Computed values

* CaRe₂Si₂ (Imma): r²SCAN volume per atom 18 Å³ per atom
* KCu2NbSe4 (Ama2): r2SCAN+rVV10 volume per atom 25 Å³ per atom; vs experiment: volume = 25.42 Å³/atom (diffraction)
* NbPd5Ag2 (I4/mmm): r²SCAN volume per atom 16 Å³ per atom
* Sc2S3-type Lu₂Se₃: r²SCAN volume per atom 27 Å³ per atom
* CdGa4As4S (R3m): r²SCAN volume per atom 23 Å³ per atom
* KSiH3 (Pnma): HSE06+D3 volume per atom 15 Å³ per atom; vs experiment: volume = 16.26 Å³/atom (diffraction)
* V₃SCl₇ (P3m1): r2SCAN+rVV10 volume per atom 21 Å³ per atom
* Ag2ZnGeTeS3 (Cm): r²SCAN volume per atom 23 Å³ per atom
* La₃Pt₄ (R3̄): r2SCAN+D4 volume per atom 23 Å³ per atom
* Hg₂GeTe₄ (I4̄): r2SCAN+D4 volume per atom 33 Å³ per atom
* Zr₆ON (P3̄1c): r²SCAN volume per atom 18 Å³ per atom
* Lu2MgS4 (Fd-3m): r2SCAN0 volume per atom 23 Å³ per atom; vs experiment: volume = 23.44 Å³/atom (diffraction)
* TiSn₄O₁₀ (P1̄): r²SCAN volume per atom 12 Å³ per atom
* defect chalcopyrite CdGa₂Te₄ (I4̄): HSEsol volume per atom 31 Å³ per atom; vs experiment: volume = 31.32 Å³/atom (diffraction)
* La₃Hg₁₃ (Amm2): PBEsol volume per atom 25 Å³ per atom
* ilmenite-type NaNbO3 (R-3): optB86b-vdW volume per atom 13 Å³ per atom; vs experiment: volume = 12.83 Å³/atom (diffraction)